Crystal  Symmetry  Case  lab value  Theory  Volume [Å³ per atom]
TcMoF6  #123  -  -  r2SCAN+U  16.9
LaGaGe  P3m1  -  -  r²SCAN  23.7
Ta2ZrO6  #136  -  -  r²SCAN  12.1
MnMo2O7  P312  -  -  r²SCAN  18.5
tungsten(V) oxytrichloride  #5  -  -  r2SCAN+U+rVV10  25.4
strontium metasilicate  #33  -  SrSiO3 (C2/c): volume 14.87 Å³/atom (293 K, diffraction)  r²SCAN  14.2
YGa(BO3)2  R-3  -  -  r²SCAN  10.1
Cs2ReCl4F2  C2/m  -  -  r2SCAN+rVV10  26.0
SnLaLiP2  #11  -  -  r²SCAN  25.9
MDH  #5  -  Mg(OH)2 (P-3m1): volume 8.15 Å³/atom (diffraction)  r2SCAN+rVV10  8.0
WO3  R3  -  WO3 (P21/c): volume 13.22 Å³/atom (diffraction)  r2SCAN+D4  13.2
beryllium carbonate  #167  no spin  -  PBE  7.3
Na3SbF6  #12  -  -  r²SCAN  15.1
AgBa2BS4  #38  -  -  r2SCAN+rVV10  24.8
In4Co8Zr3Y  #221  -  -  r²SCAN  16.0
LaCs3Br6  #146  -  -  r2SCAN0  48.5
ZnCuPd4Ni2  #139  -  -  r²SCAN  13.3
AgK2P  #63  -  volume 28.14 Å³/atom (diffraction)  r²SCAN  28.1
OsW  #51  -  -  PBE  15.2
CuPS  #8  -  -  HSEsol  18.2
Cs2Rh3Nb3Te12  P1  -  -  r2SCAN+rVV10  34.0
TaSiTeI7  #12  -  -  r2SCAN+D4  39.8
AlLi5S4  #11  -  -  PBE  16.8
MoTa3CN3  #25  -  -  r2SCAN+rVV10  10.6